Computed values

When a (0001) slab of Ni2SnTe2 (No. 194) is calculated with RPBE, the energy of adsorption of COOH (GGA-RPBE) is 0.59 eV, the energy of adsorption of HCOO (GGA-RPBE) is 0.52 eV and the difference in adsorption energies ΔΔE_ads(COOH − HCOO) at the RPBE level is 0.062 eV. When the (110) surface of gamma-TiAl (P4/mmm) is calculated with PBEsol, the surface energy σ is 1.8 J m-2. We ran a Pourbaix diagram (r²SCAN, with tabulated energies of ions and oxides) on InAlN2 (Pmc21) (pH: 7) and found that its ΔG_pbx (pH 7, 1.23 V) is 2.89 eV atom⁻¹, its proportion of atoms other than O and H forming aqueous or gaseous species at 1.23 V and pH 7 is 50 % and its PBR based on oxygen-containing solid products (pH 7, 1.23 V) is 2.2. When As at infinite dilution in Fe3Co7 (No. 12) is calculated with r2SCAN, the solution energy of As relative to its pure element is 0.15 eV, the arsenic solution energy E_sol at saturation is 0.57 eV and the ΔV_rel(As) is 2.8 Å3. When cadmium arsenide (Cd3As2) (No. 206) is calculated with r²SCAN+rVV10, the bulk modulus B0 is 58 GPa. When Cd3As2 (tetragonal phase I, I41/acd) is measured, the bulk modulus is 54 GPa (300 K, high-pressure powder XRD). When a (211) slab of La3TiO (No. 221) is calculated with r²SCAN+rVV10, the surface energy σ is 1.1 J m-2. We ran r²SCAN+rVV10 on a (110) slab of Al2GeSe (No. 122) (atoms: as cut) and found that its ionisation energy I at the semilocal level is 5.13 eV and its semilocal EA is 3.66 eV. When La2SiO4Se (No. 57) is calculated with r2SCAN, the formation energy per atom is -3.3 eV atom⁻¹. We ran evGW0 on calcium cyanamide (CaCN2) (No. 166) and found that its computed band gap is 6.2 eV. We ran r2SCAN on Y5GaSe5 (C2/m) and found that its V/N is 27 A^3/atom. When Bi2SbS4Br (No. 12) is calculated with r²SCAN+rVV10, the mass per unit volume is 6.32 g/cc, the formation energy with respect to competing phases is 29 meV atom⁻¹ and the E_coh is 3.17 eV atom⁻¹. When CdMnTeO6 (P312) is calculated with r²SCAN+U, the formation energy per atom is -1.5 eV atom⁻¹. When Cu2Cd Laves phase (No. 194) is calculated with r2SCAN, the V/N is 14 A^3/atom. We ran the study of doping limits (r²SCAN+rVV10, against HSE06's band edges) on ThTiO4 (No. 88) and found that its p-type Fermi level limit above Ev is 1.35 eV and its n-type doping limit below the CBM is 0.72 eV. When scandium(III) telluride (Sc2Te3) (No. 70) (no spin) is calculated with r²SCAN+rVV10, the formation energy per atom is -1.4 eV atom⁻¹. We ran r2SCAN on Sc2Ni2Hg (No. 65) and found that its total magnetic moment per atom is 0.0 μB/atom. We ran r²SCAN+rVV10 on the (102) surface of chalcopyrite Ga2AsP (I-42d) and found that its surface energy σ is 0.9 J m-2. When Ga10Ge2O19 (No. 1) is calculated with r2SCAN, the total magnetic moment per atom is 0.0 μB/atom. When iron in an interstitial position in chalcopyrite BeSnP2 is calculated with the study of a defect (r²SCAN, against HSE06's band edges), the formation energy of the defect with the Fermi level at mid-gap, under growth conditions that favour it is 2.49 eV and the midgap interstitial formation energy E_form relative to the elemental phase is 2.07 eV. When BiAlO4 (No. 65) is calculated with r2SCAN, the formation energy per atom is -1.8 eV atom⁻¹. When NaGaTe2 (I4/mcm) (temperature: 300) is calculated with Boltzmann equation in PET-MAD, on a structure that the potential relaxed and DFT didn't, the fractional contribution of the wave-like channel to κph at room temperature from the BTE using a machine-learning potential (MLP) is 11.43 %, the relative weight of the four-phonon channel in the scattering of phonons that carry heat, from MLIP-based Boltzmann transport at room temperature is 30.1 %, the Λ50 at room temperature (phonon BTE, MLIP) is 5.1 nm, the lattice thermal conductivity along the a axis at room temperature from the Boltzmann transport equation with a machine learning interatomic potential is 0.50 W/mK, the bb component of the lattice thermal conductivity tensor at room temperature (BTE with MLIP force constants) is 0.50 W/mK and the κL,c(300 K) from MLIP + phonon BTE is 1.81 W/mK. We ran r2SCAN on a (0001) slab of MgSnTeO6 (No. 163) and found that its surface energy σ is 0.7 J m-2. We ran r2SCAN on a (113) slab of Y3HfGa12 (No. 123) and found that its surface energy σ is 1.0 J m-2. When Y2Zr2N3 (No. 12) is calculated with r²SCAN, from the Fermi surface, the ⟨ωp⟩ is 2.71 eV.